We ran OFR2 on Ga2AsTe in R-3m, rhombohedral and found that its volume is 21.2 A^3/atom. When A15 V3Ge in Pm-3n, cubic is calculated with AM05, the volume is 13.1 A^3/atom. Measurements on it find a volume of 13.69 Å³/atom (diffraction). We ran PET-MAD-S 1.6 (machine-learned potential) on K3BrCl2F6 in C2/m and found that its volume is 23.4 A^3/atom. We ran PBEsol+D3(BJ) on Cd3Zn2Se2Te3 in Imm2, orthorhombic (at 2 GPa) and found that its volume is 27.7 A^3/atom. We ran SOGGA on Sn2AgAu2 in P-3m1, trigonal and found that its volume is 21.4 A^3/atom. When MgHgF4 in P4/mmm is calculated with hybrid DFT (HSE06), the volume is 12.2 A^3/atom. When NiSe2 in P-3m1, trigonal (-1.2% biaxial strain in the (0001) plane) is calculated with vdW-DF-cx, the volume is 18.0 A^3/atom. Experiment gives unstrained NiSe2 (Pa-3) a volume of 17.65 Å³/atom (diffraction). When TaZrC2 in R-3m, rhombohedral is calculated with DFT (LDA), the volume is 11.5 A^3/atom.